Calculated properties

compound & symmetry & case & method & remark & result & observed \\
\hline
Ba2Te2SeS & P1 & (001) plane strained biaxially by +2.4% & evGW0@r²SCAN & - & theoretical direct band gap 2.294 eV & - \\
AuBiS2 & R-3m & - & QSGW & - & theoretical direct band gap 2.685 eV & - \\
TeSe2 & C2 & uniaxial strain ε = +0.8% along [010] & HSE06+D3 & - & theoretical direct band gap 1.823 eV & - \\
Sr2GeSe4 & P21/m & - & RS-DDH & - & theoretical direct band gap 2.651 eV & Sr2GeSe4 (Ama2): band gap 2.0 eV (optical) \\
Li3AlGa2O6 & P-31m & - & HSE06 & - & theoretical direct band gap 6.724 eV; directional harmonic mean hole mass ⟨1/mh*⟩⁻¹ 1.160 m₀ & - \\
Bi2SnTe4 & R-3m & - & r²SCAN+rVV10 & - & theoretical direct band gap 0.724 eV & - \\
ZnMoO4 & P21/c & -1.5% biaxial strain in the (001) plane, other dimensions held & PBEsol & - & theoretical direct band gap 4.222 eV & unstrained ZnMoO4 (wolframite, P2/c): band gap 3.22 eV \\
Ge3SSe5 & P3m1 & - & HSE06+D3(BJ) & - & theoretical direct band gap 0.859 eV & - \\
GaAlN2 & R3m & (0001) plane strained biaxially by -1.6% & HSE06 & - & theoretical direct band gap 4.007 eV & - \\
Si4GeSn3 & Cm & uniaxial strain ε = -3% along [100] & HSE06 & doubtful: the step to a band edge, which was taken from another method's bands, may not hold here & theoretical direct band gap 0.303 eV & - \\
In3NP2 & C222 & - & HSE06 & - & theoretical direct band gap 0.238 eV & - \\
ZnPbSSe & P63mc & - & GLLB-SC & - & theoretical direct band gap 2.783 eV & - \\
Hf3S4Se2 & Cm & - & HSE06 & - & theoretical direct band gap 1.764 eV; directional harmonic mean hole mass ⟨1/mh*⟩⁻¹ 0.331 m₀ & - \\
Sc4Ba3O9 & R-3 & - & SOGGA & - & theoretical direct band gap 3.594 eV & - \\
Zn3HgMg2O6 & P3m1 & - & HSEsol & - & theoretical direct band gap 1.175 eV; directional harmonic mean hole mass ⟨1/mh*⟩⁻¹ 1.103 m₀ & - \\
Au3ScY2O6 & C2/m & - & r²SCAN+D3(BJ) & - & theoretical direct band gap 2.764 eV & - \\
CaSr2BaSe4 & P2/m & lattice parameters set to BaSr2CaTe4 values & DD-r²SCANH & - & theoretical direct band gap 3.770 eV & - \\
Hf3PtS3Se5 & P3m1 & - & HSE06 & - & theoretical direct band gap 1.670 eV; directional harmonic mean hole mass ⟨1/mh*⟩⁻¹ 0.279 m₀ & - \\
PtPd2Cs2Se4 & Fmmm & (010) plane strained biaxially by +1.5%, remaining dimensions unchanged & HSE06 & - & theoretical direct band gap 2.138 eV & - \\
SrAl2O4 & Fd-3m & - & DD-RSH-CAM & - & theoretical direct band gap 7.336 eV & SrAl2O4 (P21): optical gap 6.5 eV (onset of fundamental absorption in VUV spectra) \\
PH4Br & P4/nmm & applied [100]–[001] shear of +4.5% & HSE06+D3 & - & theoretical direct band gap 5.442 eV; total energy per atom referenced to zero strain 0.921 meV atom⁻¹; tangential stress 0.503 GPa & - \\
CaSr3Br8 & I4/mmm & uniaxial strain ε = -1.5% along [001] & r2SCAN & - & theoretical direct band gap 4.614 eV & - \\
MgGe2S2Se & Immm & - & SCAN0 & - & theoretical direct band gap 1.982 eV & - \\
Sn3ZnPb2S6 & C2/m & lattice parameters set to Pb2CdSn3S6 values & optB88-vdW & - & theoretical direct band gap 0.875 eV & - \\